Computed values

compound  space group  system  theory  remark  highest-frequency Γ mode without LO–TO splitting [cm^-1]  measured
hexagonal V₄MgC₂Sb  P6̄m2, No. 187  -  SevenNet-0 (machine-learned potential)  without LO-TO splitting  545  -
La2InSn  P4/mmm  -  DFT (PBEsol)  without LO-TO splitting  132  -
tetragonal magnesium scandium silicide (MgScSi₂)  P4/mmm, No. 123  same cell size and shape as MgScGe₂  HSE06 hybrid DFT  without LO-TO splitting  277  -
Ag4Al3  Immm  +2% biaxial strain in the (001) plane  EAM (force field)  doubtful: it relaxed to a cell whose proportions differ from the given one's by over 8%; without LO-TO splitting  243  -
cubic intermetallic CaCdCu₄  F4̄3m, No. 216  -  PET-MAD-S 1.6 (machine-learned potential)  without LO-TO splitting  243  -
tetragonal lithium calcium aluminum oxide (LiCa₂AlO₄)  I4̄2m, No. 121  -  MACE-MPA-0 (machine-learned potential)  doubtful: it relaxed to a cell whose proportions differ from the given one's by over 8%; without LO-TO splitting  634  -
HfGeO4  I41/a  -1.2% uniaxial strain along [100]  DFT (PBEsol)  without LO-TO splitting  778  -
monoclinic rubidium indium lutetium sulfide (Rb₂InLuS₄)  P2/m, No. 10  same cell size and shape as Rb₂InScS₄  DFT (PBEsol)  without LO-TO splitting  294  -
Cs2TaSBr5  I4mm  -  PET-OMat-S+D3(BJ) (machine-learned potential)  without LO-TO splitting  464  -
2H-WS₂  P6₃/mmc, No. 194  under +3.38% shear between [112̄0] and [0001]  DFT-LDA  without LO-TO splitting  442  WS2 (P63/mmc): highest zone-centre phonon = 438 cm⁻¹ (at 300 K, by infrared reflectance, on a pressed pellet)
tetragonal intermetallic HfAu₂  I4/mmm, No. 139  -  HSE06 hybrid DFT  without LO-TO splitting  149  -
Na3As-type Na₃Sb  -  -  PET-OMAD-S (machine-learned potential)  without LO-TO splitting  196  -
tetragonal lanthanum titanium arsenide (LaTiAs)  P4/nmm, No. 129  -  DFT (PBEsol)  without LO-TO splitting  295  -
SnSi4GeC4  Cm  -  PET-OMat-S (machine-learned potential)  without LO-TO splitting  814  -
cubic platinum palladium silver antimonide (PtPdAgSb)  F4̄3m, No. 216  -  r2SCAN meta-GGA  without LO-TO splitting  146  -
CsKPdCl4  Pmmm  -  PET-MAD-S 1.6 (machine-learned potential)  without LO-TO splitting  310  -
hexagonal intermetallic MgRh₅  P6̄2m, No. 189  +2% (0001) biaxial strain, out-of-plane dimension fixed  r2SCAN meta-GGA  without LO-TO splitting  289  -
SrPt2B2N  I4/mmm  at 5 GPa  PET-OMat-S (machine-learned potential)  without LO-TO splitting  1299  -
cubic lithium vanadium telluride (Li₃VTe₄)  P4̄3m, No. 215  -  HISS  without LO-TO splitting  375  -
monoclinic LiSO₃F  C2/m, No. 12  biaxially strained by +0.75% in the (001) plane  r2SCAN+D3(BJ)  without LO-TO splitting  1341  -
SrAg2Ga  R-3m  +1.6% uniaxial strain along [1-100], other dimensions held  r2SCAN meta-GGA  without LO-TO splitting  163  -
tetragonal intermetallic Zr₂MoPd  P4/mmm, No. 123  -  DFT (PBEsol)  without LO-TO splitting  235  -
rhombohedral Hg₂Ga₂Se₃Te  R3m, No. 160  -  rVV10  without LO-TO splitting  240  -
indium phosphide (InP)  -  -  r2SCAN meta-GGA  without LO-TO splitting  295  highest zone-centre phonon = 308.2 cm⁻¹ (zincblende, 4.2 K, quoted from earlier work)
trigonal rhodium zinc antimonide (Rh₃Zn₂Sb)  P3̄m1, No. 164  uniaxial [112̄0] strain of +2%  DFT (PBEsol)  without LO-TO splitting  210  -
trigonal SiP  P3̄m1, No. 164  biaxially strained by +1% in the (0001) plane  r2SCAN+D3(BJ)  without LO-TO splitting  556  unstrained SiP (Cmc21): highest zone-centre phonon = 554 cm⁻¹ (polarised Raman)
chalcopyrite ZnSnN₂  -  P = 7.5 GPa  DFT-LDA  without LO-TO splitting  680  -
monoclinic zirconium selenide (ZrSe₃)  P2₁/m, No. 11  +3% (001) biaxial strain, out-of-plane dimension fixed  r2SCAN+D3(BJ)  without LO-TO splitting  307  unstrained ZrSe3 (ZrSe3 type, P21/m): highest zone-centre phonon = 302 cm⁻¹ (Ag mode, Se-Se pair stretch, Raman)
SnGe4C  I-4m2  -  HSE06 hybrid DFT  without LO-TO splitting  516  -
tetragonal intermetallic MgNb₂Ti  P4/mmm, No. 123  -  MACE-MPA-0 (machine-learned potential)  without LO-TO splitting  254  -
tetragonal intermetallic Hf₅Cd  P4/mmm, No. 123  +2% uniaxial deformation along [100], cell otherwise fixed  DFT (PBEsol)  without LO-TO splitting  139  -
trigonal Be₃MgS₃Se  P3m1, No. 156  -  r2SCAN meta-GGA  without LO-TO splitting  630  -